{"compound": "AlZrGeN", "space_group": "P6̄m2", "system": "P = 1.5 GPa", "method": "rev-vdW-DF2", "remark": "doubtful", "density of electronic states g(E) within roughly 0.2 eV on either side of the Fermi level [states/eV per atom]": 0.256}
{"compound": "fluorite-type chromium dihydride", "method": "DFT-LDA", "remark": "not the ground state", "density of electronic states g(E) within roughly 0.2 eV on either side of the Fermi level [states/eV per atom]": 0.643, "average electron speed at the Fermi level [10⁵ m/s]": 3.356, "maximum local spin moment [Bohr magnetons]": 0.000}
{"compound": "C54 titanium disilicide", "space_group": "Fddd", "system": "ε_biax = +2.4% in the (001) plane", "method": "DFT (PBEsol)", "density of electronic states g(E) within roughly 0.2 eV on either side of the Fermi level [states/eV per atom]": 0.362, "E_strain [meV per atom]": 15.96, "avg. in-plane stress (+ = tension) [GPa]": 7.514}
{"compound": "hexagonal nickel(II) telluride", "method": "DFT (PBEsol)", "remark": "doubtful", "density of electronic states g(E) within roughly 0.2 eV on either side of the Fermi level [states/eV per atom]": 0.535, "average electron speed at the Fermi level [10⁵ m/s]": 5.191}
{"compound": "In4N3As", "space_group": "Amm2", "system": "+2% biaxial strain in the (010) plane, other dimensions held", "method": "LAK", "density of electronic states g(E) within roughly 0.2 eV on either side of the Fermi level [states/eV per atom]": 0.102}
{"compound": "LiWO₃", "space_group": "Pm3̄m", "method": "DFT-LDA", "remark": "doubtful", "density of electronic states g(E) within roughly 0.2 eV on either side of the Fermi level [states/eV per atom]": 0.195}
{"compound": "HfZr3C4", "space_group": "Pm-3m", "system": "-2.4% biaxial strain in the (110) plane", "method": "RPBE", "density of electronic states g(E) within roughly 0.2 eV on either side of the Fermi level [states/eV per atom]": 0.141}
{"compound": "BaPd₂PAs", "space_group": "P4mm", "system": "+4.5% [001]/[100] shear strain", "method": "revPBE", "density of electronic states g(E) within roughly 0.2 eV on either side of the Fermi level [states/eV per atom]": 0.363}
{"compound": "AgY2Ge2", "space_group": "P4/mbm", "method": "LDA (VWN)", "density of electronic states g(E) within roughly 0.2 eV on either side of the Fermi level [states/eV per atom]": 0.512}
{"compound": "SrAg₂Hg", "space_group": "Cmcm", "system": "uniaxial strain ε = +3.6% along [001]", "method": "DFT-LDA", "density of electronic states g(E) within roughly 0.2 eV on either side of the Fermi level [states/eV per atom]": 0.408}
{"compound": "CsCl-type iron monosilicide", "method": "DFT (PBEsol)", "remark": "doubtful", "density of electronic states g(E) within roughly 0.2 eV on either side of the Fermi level [states/eV per atom]": 0.213, "average electron speed at the Fermi level [10⁵ m/s]": 2.307, "energy relative to the P213 phase [meV per atom]": 15.34}
{"compound": "Hf₂AuAl₃", "space_group": "R3̄m", "system": "+2.4% biaxial (112̄0) strain at constant perpendicular cell length", "method": "vdW-DF-cx", "density of electronic states g(E) within roughly 0.2 eV on either side of the Fermi level [states/eV per atom]": 0.722, "E_strain [meV per atom]": 19.81, "avg. in-plane stress (+ = tension) [GPa]": 7.178}
{"compound": "cubic CoPb₂TeO₆", "method": "DFT (PBEsol)", "remark": "not the ground state", "density of electronic states g(E) within roughly 0.2 eV on either side of the Fermi level [states/eV per atom]": 0.710, "spin polarization near the Fermi level [%]": -97.72, "maximum local spin moment [Bohr magnetons]": 2.526, "observed": "CoPb2TeO6 (monoclinic ordered double perovskite, P21/c): ordered moment = 2.43 μB (for Co, 5 K, neutron powder diffraction)"}
{"compound": "TiBiFe₂O₆", "space_group": "R3", "system": "ε_biax = +2% in the (0001) plane", "method": "DFT (PBEsol)", "density of electronic states g(E) within roughly 0.2 eV on either side of the Fermi level [states/eV per atom]": 0.769, "maximum local spin moment [Bohr magnetons]": 3.551, "E_strain [meV per atom]": 6.719, "avg. in-plane stress (+ = tension) [GPa]": 4.963}
{"compound": "SnReS4", "space_group": "P-6m2", "method": "DFT (PBE)", "density of electronic states g(E) within roughly 0.2 eV on either side of the Fermi level [states/eV per atom]": 0.381}
{"compound": "Ni₄InBi", "space_group": "P6̄m2", "system": "P = 8 GPa", "method": "AM05", "density of electronic states g(E) within roughly 0.2 eV on either side of the Fermi level [states/eV per atom]": 0.647}